At the HISS level, a neutral Sn vacancy (site 2 of 6) in La2Sn5 [P2/m] (28-atom cell) shows a mean density of states in a window of roughly ±0.4 eV centred on E_F of 0.426 states/eV per atom.
According to HSE, Co2NiPt2 [Amm2] (remark: doubtful: it includes the strain energy of another functional's geometry) has a formation energy referenced to the I4/mmm phases of Co2Pt3 and Co2Ni3 of -14.37 meV/atom.
According to TM, U2Ir2In [P4/mbm] has a magnetization M of 0.53 μB/atom.
According to DFT-LDA, CaLa2ZrO6 [P2_1/c] (remark: doubtful) has a m_e* of 1.79 m0.
According to SevenNet-0 (machine-learned potential), Ti4Mn3Ir [Pmmm] has a bulk elastic modulus of 218 GPa.
At the r²SCAN level, the v_{O}^0 defect in Ra2FeTaO6 [Fm-3m] (pure-element reservoirs, 40-atom supercell) (remark: not the ground state) shows a formation energy of 4.25 eV.
At the HSE level, the Mn_{Al} defect in NiAl2O4 [I4_1/amd] (sublattice concentration 1/8) shows a net spin magnetization integrated over the cell of 10 Bohr magnetons and a maximum spin magnetic moment on a single atom of 1.958 Bohr magnetons.
At the r²SCAN level, the (001) surface of Co2Pt4Ni3 [C2/m] (12.8 Å thin film) shows a specific surface energy of 1.27 J m⁻².
According to GGA-PBEsol, the N_{O} defect (site 1 of 6) in La3LuO6 [Pm] (sublattice concentration 1/18) (remark: doubtful: it relaxed to a cell whose proportions differ from the given one's by over 8%) has a net spin magnetization integrated over the cell of 1 Bohr magnetons and a maximum spin magnetic moment on a single atom of 0.631 Bohr magnetons.
According to HSEsol, a neutral Cu interstitial in BaMnS2O8 [R-3] (36-atom cell) has a calculated width of the largest electronic gap close to E_F of 2.927 eV, a calculated energy gap between occupied and unoccupied states of 1.525 eV, a net spin magnetization integrated over the cell of 14 Bohr magnetons and a maximum spin magnetic moment on a single atom of 4.451 Bohr magnetons.
At the GGA-PBEsol level, a neutral Ga vacancy (site 6 of 6) in InGa3Sb4 [R3m] (48-atom cell, from the pure elements) shows a formation energy of 1.57 eV.
According to r²SCAN, the Al_{i}^0 defect in InGa5Al2N8 [P-42m] (pure-element reservoirs, 32-atom supercell) has a formation energy of 6.33 eV.
According to HSE, the (110) surface of In2AsSb [Pmc2_1] (15.4 Å thin film) has a VBM depth below vacuum of 5.03 eV.
At the PBEsol+SOC level, Ir4Pt2Al3Co3 [I4/mmm] shows a magnetization M of 0.36 μB/atom.
At the HSE level, the S_{I} defect in Cs5Br3I2 [C2/m] (sublattice concentration 1/6) shows a calculated width of the largest electronic gap close to E_F of 2.353 eV, a calculated energy gap between occupied and unoccupied states of 1.916 eV and a net spin magnetization integrated over the cell of 1 Bohr magnetons.
At the HSE12s level, the Sc_{Ta} defect (site 1 of 2) in Ta3Mo13 [Amm2] (sublattice concentration 1/6) shows a mean density of states in a window of roughly ±0.4 eV centred on E_F of 0.438 states/eV per atom.
According to GGA-PBEsol, Tl2SnFCl5 [I4mm] has a calculated electronic band gap of 2.55 eV.
According to BEEF-vdW, V2MoAl [Ama2] has a calculated electronic band gap of 0.00 eV.
At the BLYP level, the Ti_{Ir}^0 defect in TiIrCuAl6 [P4mm] (pure-element reservoirs, 36-atom supercell) (remark: doubtful: it includes the strain energy of another functional's geometry) shows a formation energy of 3.21 eV.
According to r2SCAN+D3(BJ), TaW3Se7Te [P3m1] has a formation energy from the elements of -0.59 eV per atom.
At the GGA-PBEsol level, NpAu2Si2 [I4/mmm] shows a cell volume per atom of 17.9 Å3/atom. As measured, NpAu2Si2 (I4/mmm) has a volume of 18.44 Å³/atom (diffraction).
According to r²SCAN, the (110) surface of Nb3SiN [Cmcm] (6.3 Å film) has a specific surface energy of 2.41 J m⁻².
At the HSE level, Ga13Pb2Al10N25 [P1] (intermediate pair configuration) shows a lattice parameter a of 7.779 Å, a b-axis length of 9.556 Å, a c-axis lattice parameter of 9.594 Å and a shortest Pb–Pb distance of 4.507 Å.
According to r2SCAN+D3(BJ), a two-dimensional structure of LaH2I [P-3m1] (2-layer) has a m_e* of 1.21 m0.
According to revPBE0, the Ru_{Fe} defect in MgFe2O4 [P2/m] (sublattice concentration 1/8) has a net spin magnetization integrated over the cell of 2 Bohr magnetons and a maximum spin magnetic moment on a single atom of 4.023 Bohr magnetons.
According to GGA-PBEsol, the Mn_{Mg} defect (next to 4 Mg and 12 Zn) in Mg3IrZn8 [P3m1] (sublattice concentration 1/9) has a substitution energy E_sub of 0.48 eV.
At the r²SCAN level, the (110) surface of YTi2Co3 [P4/mmm] (10.5 Å thin film) shows a mean density of states in a window of roughly ±0.2 eV centred on E_F of 0.899 states/eV per atom.
At the HISS level, the (110) surface of La3GaO [C2/m] (12.4 Å thin film) (remark: doubtful: it includes the strain energy of another functional's geometry) shows a specific surface energy of 0.86 J m⁻².
At the r²SCAN level, Pd2Rh2Ni [Cm] shows a cell volume per atom of 13.9 Å3/atom.
At the HSE level, the (10-10) surface of Mg2Ga [R32] (4.6 Å thin film) shows a work function Φ of 3.82 eV.
At the PET-OMat-S (machine-learned potential) level, Te substituting for Cl (site 3 of 4) in SrCl4 [P-1] (1 in 24) shows a substitution energy E_sub of 0.79 eV.
According to PET-MAD-S 1.6 (machine-learned potential), the Al_{Si} defect (site 5 of 5) in Sn3Si5C6Ge2 [P1] (sublattice concentration 1/10) has a substitution energy E_sub of -0.55 eV.